[r²SCAN] Ag₂InS₄Sc (No. 82): strongest Raman line = 272 cm-1, strongest Raman line percent of area = 47, strongest Raman line efficiency = 2700 ×10⁻⁹ per cm per sr, total Raman efficiency = 5700 ×10⁻⁹ per cm per sr, mean electronic permittivity = 6.01
[r2SCAN+rVV10 and r2SCAN] CuC₆N₂H₄SCl (No. 46): strongest Raman line = 102 cm-1, strongest Raman line percent of area = 14, strongest Raman line efficiency = 2700 ×10⁻⁹ per cm per sr, total Raman efficiency = 20000 ×10⁻⁹ per cm per sr, mean electronic permittivity = 4.53
[r²SCAN] Mg₂MoO₆Zn (No. 146): strongest Raman line = 87 cm-1, strongest Raman line percent of area = 39, strongest Raman line efficiency = 830 ×10⁻⁹ per cm per sr, total Raman efficiency = 2100 ×10⁻⁹ per cm per sr, mean electronic permittivity = 4.31
[r²SCAN] Ba₄O₁₂Ta₂W (No. 160): strongest Raman line = 324 cm-1, strongest Raman line percent of area = 22, strongest Raman line efficiency = 230 ×10⁻⁹ per cm per sr, total Raman efficiency = 1000 ×10⁻⁹ per cm per sr, mean electronic permittivity = 4.44
[r2SCAN+rVV10 and r2SCAN] Li3VO4·8H2O (P1): strongest Raman line = 3191 cm-1, strongest Raman line percent of area = 8, strongest Raman line efficiency = 34 ×10⁻⁹ per cm per sr, total Raman efficiency = 420 ×10⁻⁹ per cm per sr, mean electronic permittivity = 2.38
[r²SCAN] GaMn₂V (No. 225): strongest Raman line = 191 cm-1
[r²SCAN] F₆O₄STe₂ (No. 19): strongest Raman line = 523 cm-1, strongest Raman line percent of area = 12, strongest Raman line efficiency = 98 ×10⁻⁹ per cm per sr, total Raman efficiency = 830 ×10⁻⁹ per cm per sr, mean electronic permittivity = 2.67
[r²SCAN] Heusler GaNi₂Ti (No. 225): strongest Raman line = 106 cm-1
[r2SCAN+rVV10 and r2SCAN] SeO2 (P42/mbc): strongest Raman line = 874 cm-1, strongest Raman line percent of area = 28, strongest Raman line efficiency = 890 ×10⁻⁹ per cm per sr, total Raman efficiency = 3200 ×10⁻⁹ per cm per sr, mean electronic permittivity = 3.92
[r²SCAN] B₂FLaO₄ (No. 61): strongest Raman line = 398 cm-1, strongest Raman line percent of area = 10, strongest Raman line efficiency = 16 ×10⁻⁹ per cm per sr, total Raman efficiency = 160 ×10⁻⁹ per cm per sr, mean electronic permittivity = 2.95
[r²SCAN] calcite-type BGaO₃: strongest Raman line = 1251 cm-1, strongest Raman line percent of area = 31, strongest Raman line efficiency = 7.4 ×10⁻⁹ per cm per sr, total Raman efficiency = 24 ×10⁻⁹ per cm per sr, mean electronic permittivity = 3.46
[r2SCAN+rVV10 and r2SCAN] SnC2O4 (C2/c): strongest Raman line = 108 cm-1, strongest Raman line percent of area = 22, strongest Raman line efficiency = 180 ×10⁻⁹ per cm per sr, total Raman efficiency = 820 ×10⁻⁹ per cm per sr, mean electronic permittivity = 3.38
[r²SCAN] BaF₅Ga (No. 19): strongest Raman line = 558 cm-1, strongest Raman line percent of area = 29, strongest Raman line efficiency = 17 ×10⁻⁹ per cm per sr, total Raman efficiency = 59 ×10⁻⁹ per cm per sr, mean electronic permittivity = 2.33
[r²SCAN] Sr3WN4 (Pmn21): strongest Raman line = 410 cm-1, strongest Raman line percent of area = 14, strongest Raman line efficiency = 130 ×10⁻⁹ per cm per sr, total Raman efficiency = 870 ×10⁻⁹ per cm per sr, mean electronic permittivity = 4.61
[r2SCAN+rVV10 and r2SCAN] Ca₂SrTe₃ (No. 71): strongest Raman line = 184 cm-1, strongest Raman line percent of area = 45, strongest Raman line efficiency = 10 ×10⁻⁹ per cm per sr, total Raman efficiency = 22 ×10⁻⁹ per cm per sr, mean electronic permittivity = 5.74
[r²SCAN] γ-Cu₃S₃Sb: strongest Raman line = 325 cm-1, strongest Raman line percent of area = 41, strongest Raman line efficiency = 11000 ×10⁻⁹ per cm per sr, total Raman efficiency = 28000 ×10⁻⁹ per cm per sr, mean electronic permittivity = 9.29
[r2SCAN+rVV10 and r2SCAN] As₂BaF₁₂ (No. 1): strongest Raman line = 645 cm-1, strongest Raman line percent of area = 45, strongest Raman line efficiency = 48 ×10⁻⁹ per cm per sr, total Raman efficiency = 100 ×10⁻⁹ per cm per sr, mean electronic permittivity = 2.04
[r²SCAN] Sr2TiO4 (P21/c): strongest Raman line = 778 cm-1, strongest Raman line percent of area = 30, strongest Raman line efficiency = 100 ×10⁻⁹ per cm per sr, total Raman efficiency = 340 ×10⁻⁹ per cm per sr, mean electronic permittivity = 3.46 [measured: Sr2TiO4 (I4/mmm): electronic permittivity = 4.5 (powder, infrared reflectivity fit)]
[r²SCAN] Ta3AsP6O24 (R3): strongest Raman line = 1259 cm-1, strongest Raman line percent of area = 24, strongest Raman line efficiency = 250 ×10⁻⁹ per cm per sr, total Raman efficiency = 1000 ×10⁻⁹ per cm per sr, mean electronic permittivity = 3.24
[r²SCAN] HfO₃Sr (No. 74): strongest Raman line = 77 cm-1, strongest Raman line percent of area = 25, strongest Raman line efficiency = 45 ×10⁻⁹ per cm per sr, total Raman efficiency = 180 ×10⁻⁹ per cm per sr, mean electronic permittivity = 4.08
[r²SCAN] LiMgAlF6 (P321): strongest Raman line = 562 cm-1, strongest Raman line percent of area = 42, strongest Raman line efficiency = 3.6 ×10⁻⁹ per cm per sr, total Raman efficiency = 8.7 ×10⁻⁹ per cm per sr, mean electronic permittivity = 1.97
[r²SCAN] β-GaNaO₂: strongest Raman line = 440 cm-1, strongest Raman line percent of area = 70, strongest Raman line efficiency = 89 ×10⁻⁹ per cm per sr, total Raman efficiency = 130 ×10⁻⁹ per cm per sr, mean electronic permittivity = 2.90
[r²SCAN] ZnIn2SnP4 (I-42m): strongest Raman line = 296 cm-1, strongest Raman line percent of area = 64, strongest Raman line efficiency = 5900 ×10⁻⁹ per cm per sr, total Raman efficiency = 9300 ×10⁻⁹ per cm per sr, mean electronic permittivity = 10.15
[r²SCAN] Lu₃O₂₄Y₁₃ (No. 1): strongest Raman line = 375 cm-1, strongest Raman line percent of area = 22, strongest Raman line efficiency = 44 ×10⁻⁹ per cm per sr, total Raman efficiency = 200 ×10⁻⁹ per cm per sr, mean electronic permittivity = 3.78